{"compound": "gallium arsenide (GaAs)", "space_group": "P63/mmc", "method": "HSE06", "remark": "doubtful: it includes the strain energy of another functional's geometry", "ΔE_f [eV per atom]": -0.02, "experiment": "GaAs (F-43m): formation enthalpy -17 kcal/mol (298 K)"}
{"compound": "2H-barium nickelate", "space_group": "P63/mmc", "method": "PBEsol+DMFT", "maximum PM-phase persistent d-shell moment [μB]": 0.027, "maximum short-time (τ = 0) d-shell moment [μB]": 1.181}
{"compound": "Cs3TaO2S2", "space_group": "Imm2", "method": "r2SCAN", "V/N [Å³/atom]": 35.5}
{"compound": "VPdGeSi", "space_group": "Pmn21", "method": "HISS", "V/N [Å³/atom]": 14.4}
{"compound": "YNiAuZn", "space_group": "R3m", "system": "+0.75% biaxial strain in the (0001) plane", "method": "PBEsol", "remark": "without LO-TO splitting", "top zone-centre optical mode [cm-1]": 212}
{"compound": "WZnAl2", "space_group": "I-4m2", "system": "(001) biaxial strain, ε = -2%", "method": "r2SCAN", "(001) out-of-plane strain [%]": 0.935}
{"compound": "LaYGa2", "space_group": "Amm2", "method": "PBEsol", "bulk elastic modulus [GPa]": 59}
{"compound": "NiWO4", "space_group": "P-1", "method": "r2SCAN", "remark": "not the ground state", "V/N [Å³/atom]": 10.6, "experiment": "NiWO4 (P2/c): volume 10.65 Å³/atom (diffraction)"}